DFT results

Within BLYP, cubic perovskite CsMgCl3 (space group Pm-3m) (at 4 GPa) is found to have a volume of 25.4 Å³ per atom. tetragonal NaLi2AgI4 (space group I-42m) (-1.5% uniaxial deformation along [110]) was studied in r²SCAN+D4, where its volume equals 35.4 Å³ per atom. Within r²SCAN+SOC, Ti2Sn (space group P63/mmc) is found to have a volume of 18.1 Å³ per atom. As measured, Ti2Sn (P63/mmc) has a volume of 17.81 Å³/atom (diffraction). Within DFT-r2SCAN, orthorhombic In4Sb3Bi (space group Amm2) is found to have a volume of 36.1 Å³ per atom. Within rVV10, Ti4Se5Te3 (space group P3m1) is found to have a volume of 24.9 Å³ per atom. Within DFT-HSE06, orthorhombic ScPtPdIn (space group Imm2) is found to have a volume of 17.5 Å³ per atom. Within PET-MAD-S 1.6 (machine-learned potential), tetragonal Ta3In (space group P4/mmm) ((100) in-plane biaxial strain of -1.2%) is found to have a volume of 18.5 Å³ per atom. Within HISS, tetragonal Ta5Rh2 (space group I4/mmm) is found to have a volume of 16.8 Å³ per atom. Within rev-vdW-DF2, Al4BiAsSb2 (space group R3m) is found to have a volume of 28.8 Å³ per atom. tetragonal Mg2NiCu (space group P4/mmm) was studied in DFT-r2SCAN, where its volume equals 14.4 Å³ per atom. NaLuS2 (space group R-3m) (+1.5% biaxial strain in the (0001) plane) was studied in rev-vdW-DF2, where its volume equals 21.9 Å³ per atom. Measurements on unstrained NaLuS2 (R-3m) find a volume of 21.49 Å³/atom (293 K, diffraction). Within DFT-PBEsol, Mg7HgO8 (space group Cmmm) is found to have a volume of 10.1 Å³ per atom. rhombohedral KBiSTe (space group R3m) was studied in DFT-PBEsol, where its volume equals 31.0 Å³ per atom. Within DFT-r2SCAN, tetragonal SnF4 (space group I41md) is found to have a volume of 13.4 Å³ per atom. In experiments on SnF4 (I4/mmm), the volume is 13.01 Å³/atom (diffraction). Within DFT-r2SCAN, monoclinic Ir2SbAsSe2 (space group P21) (-2.25% uniaxial deformation along [001]) is found to have a volume of 18.7 Å³ per atom. Within DFT (LDA), rhombohedral KAlS2 (space group R-3m) is found to have a volume of 19.5 Å³ per atom. Within DFT-PBEsol, tetragonal Mg2Zr2Zn (space group I4/mmm) is found to have a volume of 20.1 Å³ per atom. Within DFT-r2SCAN, cubic NiAlGe (space group F-43m) (+0.8% uniaxial deformation along [110]) is found to have a volume of 14.6 Å³ per atom. Within r²SCAN+SOC, tetragonal Zr6WPt (space group I4/mmm) is found to have a volume of 20.7 Å³ per atom. Within DFT-r2SCAN, tetragonal Mg5ZnO6 (space group P-4m2) (P = 6 GPa) is found to have a volume of 13.7 Å³ per atom. monoclinic PNO (space group Cc) ((001) in-plane biaxial strain of +1.5%) was studied in DFT-r2SCAN, where its volume equals 12.8 Å³ per atom. Within DFT-PBEsol, orthorhombic MnCo (space group Pmma) (P = 4 GPa) is found to have a volume of 9.9 Å³ per atom. MgSrAu2Zn2 (space group P-3m1) was studied in DFT-PBEsol, where its volume equals 20.6 Å³ per atom. Within TM, trigonal Si2MoVN4 (space group P3m1) is found to have a volume of 10.2 Å³ per atom. orthorhombic AgAuCuSbTe4 (space group P222) was studied in DFT-r2SCAN, where its volume equals 27.3 Å³ per atom. hexagonal WHf3Se8 (space group P-6m2) was studied in rVV10, where its volume equals 24.6 Å³ per atom. Within r²SCAN+D4, 15R-ZnS ((0001) in-plane biaxial strain of +1.5%) is found to have a volume of 19.8 Å³ per atom. Experimentally, unstrained ZnS (15-layer polytype, R3m) has a volume of 19.85 Å³/atom (diffraction). Within PET-OMAD-S (machine-learned potential), tetragonal CuRh3 (space group I4/mmm) is found to have a volume of 13.0 Å³ per atom. wurtzite BAs (space group P63mc) was studied in DFT-r2SCAN, where its volume equals 13.7 Å³ per atom. Experiment gives BAs (F-43m) a volume of 13.63 Å³/atom (diffraction). MgPb2SnSe3S (space group Pm) was studied in DFT-PBEsol, where its volume equals 25.3 Å³ per atom. Within TM, trigonal SnZnS2 (space group P-3m1) is found to have a volume of 19.7 Å³ per atom. Within DFT-r2SCAN, In2Al2N3P (space group Pmm2) is found to have a volume of 14.9 Å³ per atom.